| Formula | Symmetry | Case | Functional | Result | experimental value |
|---|---|---|---|---|---|
| Mg16GeC7 | No. 225 | - | r²SCANh | magnetic moment 0.00 μB per atom | - |
| Sc17TiB36 | No. 166 | - | r2SCAN meta-GGA | crystallographic density Dx 3.71 g cm⁻³; decomposition energy (negative if stable) 5 meV/atom; E_coh 6.39 eV atom⁻¹; total density of states (TDOS) at EF 0.30 per eV per atom | - |
| Ca2(Se2O5)(SeO3) | No. 2 | - | r²SCAN+rVV10 | crystallographic density Dx 3.89 g cm⁻³; decomposition energy (negative if stable) -7 meV/atom; E_coh 4.52 eV atom⁻¹ | - |
| Ca2SnBr6 | No. 166 | - | r²SCAN+rVV10 | atomic volume 32.7 A^3/atom | - |
| ordered Mn5Sn1.5Si1.5 | No. 189 | - | r2SCAN meta-GGA | E_f -0.06 eV atom⁻¹ | - |
| Zr2Zn3Ga3 | No. 47 | - | r2SCAN meta-GGA | crystallographic density Dx 7.43 g cm⁻³; decomposition energy (negative if stable) -16 meV/atom; E_coh 3.55 eV atom⁻¹; total density of states (TDOS) at EF 0.23 per eV per atom | - |
| MoO2(NO3)2 | No. 14 | C replacing N (C_N) | the study of a defect (r²SCAN+rVV10, against HSE06's band edges) | defect formation energy for a midgap Fermi level, minimized over the allowed atomic chemical potentials 1.66 eV | - |
| KSbO3-type La3Ir3O11 | - | - | r2SCAN meta-GGA | computed band-gap energy 0.00 eV | band gap 0.04 eV (single crystal, thermal activation of resistivity) |